Compound & Space group & Case & Functional & Result & expt. \\
\hline
Pb2SSe & P4/mmm & - & HSEsol & calculated Eg 0.69 eV & PbS0.5Se0.5 (alloy, Fm-3m): band gap = 0.33 eV (300 K) \\
LiNiAl2 & Fm-3m & on the lattice of LiIrAl2 & PBEsol & nearest-neighbor distance averaged over all atoms 2.595 Å; mean distance between the nickel site and the 8 closest atoms 2.595 Å & - \\
Ca2PI & R-3m & +2.4% strain applied along the [11-20] axis & PBE & volume 30.5 Å^3/atom & unstrained Ca2PI (R-3m): volume = 29.75 Å³/atom (diffraction) \\
Sr2ZrRuO6 & I4/m & - & vdW-DF & volume 13.7 Å^3/atom & - \\
TiSi2O6 & C2 & +1.6% strain applied along the [010] axis & GLLB-SC & reciprocal of the direction-averaged inverse hole effective mass 3.162 m0 & - \\
NdAlO3 & R-3c & - & MACE-MPA-0 (machine-learned potential) & volume 10.9 Å^3/atom & volume = 10.69 Å³/atom (diffraction) \\
Cd2SSe & P-6m2 & - & r²SCAN & length of lattice vector a 3.933 Å; c 6.567 Å; crystallographic density Dx 6.340 g/cm³; nearest-neighbor distance averaged over all atoms 2.788 Å; minimum first-shell coordination distance d_min of Cd 2.773 Å; first-shell Cd bond distance (max.) 3.382 Å & - \\
ordered AlP0.75As0.25 & Amm2 & - & LDA & reciprocal of the direction-averaged inverse hole effective mass 0.300 m0 & - \\